First-principles data

## VNiPt2 (space group Pmmn)
r2SCAN meta-GGA results
formation energy: -0.50 eV per atom

## GdSb8(BF4)7F36 (space group Pm)
r2SCAN+rVV10 results
formation energy: -2.69 eV per atom

## UHf3C4 (space group Cmmm)
GGA-PBEsol results
formation energy: -0.76 eV per atom

## La3Nb2N6 (space group I4/mmm)
r2SCAN meta-GGA results
formation energy: -1.56 eV per atom

## Sr3N2H4 (space group C2/m)
r2SCAN meta-GGA results
formation energy: -0.73 eV per atom

## FeB7As8O32 (space group I-4)
r2SCAN+U results
formation energy: -1.85 eV per atom

## ScMnB2 (space group Pnma)
r2SCAN meta-GGA results
formation energy: -0.61 eV per atom

## Hf15Ga5Sn4 (space group Cmcm)
r2SCAN meta-GGA results
formation energy: -0.48 eV per atom

## Ni5AlSiTe2 (space group I4mm)
r2SCAN meta-GGA results
formation energy: -0.33 eV per atom

## Sr6PbGeO2 (space group Cmcm)
r2SCAN meta-GGA results
formation energy: -1.63 eV per atom

## Cu2InAlO4 (space group P2/c)
r2SCAN meta-GGA results
formation energy: -1.76 eV per atom

## In2SeS (space group Pmn21)
r2SCAN+rVV10 results
formation energy: -0.67 eV per atom

## GdBi15O16(SO3)8 (space group P1)
r2SCAN meta-GGA results
formation energy: -1.44 eV per atom

## NaSc2Te4 (space group R-3m)
r2SCAN+rVV10 results
formation energy: -1.24 eV per atom

## Sc2Ti11Mo8Pt3B24 (space group Pmmm)
r2SCAN meta-GGA results
formation energy: -0.93 eV per atom

## BaNi3As2 (space group C2/m)
r2SCAN meta-GGA results
formation energy: -0.58 eV per atom

## ZrO (zirconium(II) oxide) (space group Pm-3m)
r2SCAN meta-GGA results
formation energy: -2.68 eV per atom

## Cr4O5F2 (space group C2221)
r2SCAN+U+rVV10 results
formation energy: -2.51 eV per atom

## Ba3SnSe3S (space group R3m)
r2SCAN+rVV10 results
formation energy: -1.93 eV per atom

## Hf18Ge10O (space group Fmm2), non-spin-polarized
r2SCAN meta-GGA results
formation energy: -0.84 eV per atom

## In3GaO6 (space group Ia-3)
r2SCAN meta-GGA results
formation energy: -1.87 eV per atom

## BiSeI (bismuth selenide iodide) (space group P3m1)
rev-vdW-DF2 results
formation energy: -0.42 eV per atom
experiment: BiSeI (Pnma): formation enthalpy = -103 kJ/mol (at 298 K, by electromotive force measurements)

## Bi6Zr9Te16 (space group P-1)
r2SCAN+rVV10 results
formation energy: -0.83 eV per atom

## Cs4KVWO4F8 (space group Pmm2)
r2SCAN meta-GGA results
formation energy: -2.90 eV per atom

## TaReO6 (space group R3)
r2SCAN meta-GGA results
formation energy: -2.26 eV per atom

## RhTi23O48 (space group Cm)
r2SCAN+U results
formation energy: -3.18 eV per atom

## AgSbO3 (space group C2/m)
r2SCAN meta-GGA results
formation energy: -1.14 eV per atom

## LiAlP2S6 (space group C2)
r2SCAN+rVV10 results
formation energy: -0.78 eV per atom

## Tl11Sr12AuBr24Cl12 (space group Imm2)
r2SCAN+rVV10 results
formation energy: -1.91 eV per atom

## BaPbBi4PdTiSi12O36 (space group P312)
r2SCAN meta-GGA results
formation energy: -2.56 eV per atom

## Bi4Se (space group R-3m)
r2SCAN+D4 results
formation energy: -0.13 eV per atom

## Cd5Ga6O14 (space group Cmc21)
r2SCAN meta-GGA results
formation energy: -1.73 eV per atom